- orthorhombic Ir3 Ni1 (Pmmm), (110) facet, 6.5 Å thick film: PBEsol work function φ 5.43 eV
- monoclinic Al2 As5 Ga1 In2 (C2), (100) facet, 18.5 Å thick film: r2SCAN IP 4.83 eV
- orthorhombic Ni4 P2 Sr1 (Cmmm), (100) facet, 9.7 Å thick film: r2SCAN average nearest-neighbor distance ⟨d_NN⟩ 2.285 Å, slab thickness between the outermost nuclei 7.927 Å, shortest interatomic distance 2.085 Å
- orthorhombic Ag1 Au1 Cu2 Sn2 (Cmcm), (010) facet, 6.3 Å thick film: r2SCAN mean density of states in a window of roughly ±0.2 eV centred on E_F 0.287 states/eV per atom
- trigonal B1 In1 P2 (P3m1), (11-20) facet, 7.2 Å thick film: PBEsol+D3 electron affinity (EA) 4.07 eV
- orthorhombic As2 In3 Sb1 (Cmc21), (110) facet, 8.6 Å thick film: LDA (remark: doubtful: it includes the strain energy of another functional's geometry) specific surface energy 0.50 J/m^2
- ScAlGe (P4/nmm), neutral Al vacancy, 24-atom cell: PBEsol mean density of states in a window of roughly ±0.4 eV centred on E_F 0.529 states/eV per atom
- orthorhombic B1 N1 Ti2 (Cmcm), (100) facet, 6.2 Å thick film: SevenNet-l3i5 (machine-learned potential) specific surface energy 2.79 J/m^2
- Sc4AgZnGa2 (R-3m), La substituting for Sc (8-fold site), 1 in 16: r2SCAN a-axis length 4.791 Å, lattice parameter c 23.53 Å, average of the 8 shortest interatomic distances from the doping site 3.079 Å, change in average atomic volume 2.828 %
- trigonal Al1 In1 P1 Sb1 (P3m1), (11-20) facet, 4.2 Å thick film: PBEsol IP 5.40 eV
- orthorhombic Pt1 Zn1 (Pmmn): HSE12s mean density of states in a window of roughly ±0.4 eV centred on E_F 0.259 states/eV per atom
- triclinic Cl5 In1 La4 (P-1), Cl-site S (SCl) (site 2 of 3), sublattice concentration 1/20: HSE06 mean density of states in a window of roughly ±0.4 eV centred on E_F 0.318 states/eV per atom
- pyrochlore-type indium disilicate, Si-site Cu (CuSi), sublattice concentration 1/8: PBEsol+DMFT long-time d-shell moment in the paramagnet (maximum over sites) 0.481 μB, maximum instantaneous local moment of a d shell 0.999 μB
- orthorhombic Ca1 Sb2 Zn2 (Amm2): PET-OMat-S (machine-learned potential) mean atomic volume 26.5 Å³/atom; vs lab value: Ca1 Sb2 Zn2 (P-3m1): volume = 25.50 Å³/atom (diffraction)
- orthorhombic Ag14 Al1 Mg1 (Amm2), neutral Ag vacancy defect (VAg) (site 2 of 7), 32-atom cell, chemical potentials of the pure elements: AM05 (remark: doubtful: it includes the strain energy of another functional's geometry) ΔE_f 1.13 eV
- K2Na2HgAs2 (R-3m), (11-20) surface, 13.3 Å film: HISS IP 3.56 eV
- triclinic Hf2 Se8 Ti1 Zr1 (P1), neutral Se vacancy defect (VSe) (site 8 of 8), 24-atom cell, chemical potentials of the pure elements: r2SCAN+D3(BJ) ΔE_f 3.78 eV
- SrSi2 (R-3m), neutral Sr vacancy, 24-atom cell, Si-rich: r2SCAN ΔE_f 1.54 eV
- rhombohedral Co1 Mn3 Si2 V2 (R3m): PET-OMat-S (machine-learned potential) G_VRH 131.7 GPa, polycrystalline Young's modulus (Hill) 331.3 GPa, elastic stiffness constant C11 406.9 GPa, elastic stiffness constant C12 140.8 GPa, elastic stiffness constant C13 137.0 GPa, elastic stiffness constant C33 410.1 GPa
- tetragonal Cu1 Pt1 Sc1 (I4mm), (100) facet, 6.7 Å thick film: r2SCAN mean density of states in a window of roughly ±0.2 eV centred on E_F 0.553 states/eV per atom
- Cr2 Nb1 Se6, neutral antisite Nb on the Cr sublattice (NbCr) in a sheet, 27 atoms/cell: HSE06 (remark: doubtful: this k-mesh is coarse for a metal) work function φ 5.51 eV
- tetragonal Co1 Nb1 Si1 (P4/nmm): MACE-MPA-0 (machine-learned potential) ΔE_f -0.69 eV per atom
- cubic Fe1 Ga1 Rh1 Ru1 (F-43m): PBEsol bulk modulus B 234 GPa
- orthorhombic Al2 B2 Fe2 Pd1 (Cmmm): PET-OMat-S (machine-learned potential) lowest optical phonon frequency at Γ (imaginary shown as negative) 96.91 cm^-1
- orthorhombic Ni5 Pd2 Pt1 (Pmm2), neutral Ni vacancy defect (VNi) (site 5 of 5), 32-atom cell, chemical potentials of the pure elements: r2SCAN ΔE_f 1.15 eV
- monoclinic Al3 As1 In1 Sb3 (Cm): OFR2 m_h* (harmonic average over directions) 0.177 mₑ, ΔE_mix vs. I-42m In4AsSb3 and I-42m Al4AsSb3 2.411 meV per atom
- BaMg2Ag2Ga2 (R-3m), (10-11) surface, 7.8 Å film: PBEsol work function φ 3.83 eV
- monoclinic Ag8 Al2 Pd1 Zn1 (Cm), pair in the close arrangement: HISS (remark: doubtful: it includes the strain energy of another functional's geometry) defect–defect interaction energy (negative if attractive) -0.043 eV
- orthorhombic Rb2 Te2 Zn1 (Ibam), Te-site P (PTe), sublattice concentration 1/12: PET-OMat-S+D3(BJ) (machine-learned potential) ΔE_sub 1.91 eV
- rhombohedral C1 Cr1 Ti1 (R3m), neutral C vacancy defect (VC), 36-atom cell, chemical potentials of the pure elements: HSE06 (remark: doubtful: it includes the strain energy of another functional's geometry) ΔE_f 1.61 eV
- monoclinic Cl6 Hg3 Se2 Zr1 (P21/c), Hg-site Ga (GaHg) (site 1 of 2), with 16.7% gallium: r2SCAN+D3(BJ) a-axis length 6.513 Å, unit cell dimension b 7.408 Å, lattice parameter c 13.49 Å, change in average atomic volume -0.239 %
- hexagonal Fe6 Si6 Y1 (P6/mmm), (10-11) facet, 3.7 Å thick film: r2SCAN total magnetic moment per atom 1.20 μ_B/atom